PBE predicts that ordered CsCuCl$_{1.5}$I$_{1.5}$ in Cm, No. 8 has an energy of formation of -0.96 eV/atom.
PBE gives Ba$_3$Mg$_2$HgB$_3$O$_9$F$_3$ in R3, No. 146 a hole mass (harmonic mean over directions) of 2.761 m_e.
B3PW91 gives Sn3PbS4 in Pm-3m a computed band gap of 0.00 eV.
PBEsol predicts that SnGe2Te2Se in P1 has an energy of formation of -0.19 eV/atom.
r2SCAN gives the lutetium copper oxide LuCuO$_2$ in R$\bar{3}$m, No. 166 (at a pressure of 1.5 GPa) a mean electron mass of 0.67 m_e.
revTPSS gives ordered TaWSe$_{3.5}$Te$_{0.5}$ in P1, No. 1 (+0.8% [001] uniaxial strain) (remark: doubtful: the cells may differ in a second way, such as a distortion that only some of them made, so their differences needn't come from the stated change) a density of states within about 0.4 eV of the Fermi level of 0.473 states/eV per atom.
LDA gives ScIn$_2$B$_3$N$_6$ in P31m, No. 157 (remark: doubtful: it includes the strain energy of another functional's geometry) an energy of formation of -0.52 eV/atom.
AM05 gives TiSF$_2$ in P4/mmm, No. 123 a bulk modulus of 98 GPa.
PBE gives MgSiAs$_2$ in Pna2$_1$, No. 33 an energy of formation of -0.31 eV/atom.
PBE gives ordered Hf$_{0.75}$Ti$_{0.25}$O$_2$ in Amm2, No. 38 an energy of formation of -3.26 eV/atom.
vdW-DF predicts that chalcopyrite MgSnAs$_2$ in I$\bar{4}$2d, No. 122 has a bulk modulus of 39 GPa.
PBEsol predicts that LaTeCl in P4/nmm, No. 129 (-1.2% [110] uniaxial strain) has a lowest optical phonon at the zone centre (negative if imaginary) of 60.99 cm⁻¹.
LDA (VWN) predicts that the nickel bromide NiBr$_2$ in P$\bar{3}$m1, No. 164 has a largest spin moment on one atom of 1.331 μB. In experiments on NiBr2 (R-3m), the ordered moment is 2 μB (for Ni).
PBE0 predicts that fluorite SiO$_2$ has a computed band gap of 4.23 eV. In experiments on SiO2 (phase not stated), the band gap is 9.0 eV (300 K).
MACE-MPA-0 (machine-learned potential) predicts that the aluminum lead tantalum oxide AlPb$_2$TaO$_6$ in Pmm2, No. 25 (remark: without LO-TO splitting) has a top optical phonon of 672 cm-1.
rSCAN gives Ti$_2$CN in P4/mmm, No. 123 (ε$_{biax}$ = +3% in the (001) plane) a density of states at the Fermi level of 0.306 states/eV per atom and a mean Fermi velocity of 6.371 10⁵ m/s.
PBEsol gives C15 HfZn$_2$ a bulk modulus of 126 GPa.
PBE predicts that BiVO4 in Pbcn has a computed smallest direct gap of 2.609 eV.
PBEsol gives HfTaCSi in R3m, No. 160 a volume of 14.4 Å³/atom.
r2SCAN gives Hf2ZrSnO8 in I-42m a hole mass (harmonic mean over directions) of 1.601 m_e.
LDA predicts that a sheet of ScSbSe$_3$ has a mean electron mass of 0.20 m_e.
PBE+U gives CsRbCoF4 in Pnma a net moment of 0.43 μB/atom.
PET-OMat-S (machine-learned potential) predicts that MnNbSn2 in P21 (remark: without LO-TO splitting) has a top optical phonon of 219 cm-1.
LDA predicts that hexagonal CdSe has a volume of 27.6 Å³/atom. When it is measured, the volume is 28.05 Å³/atom (diffraction).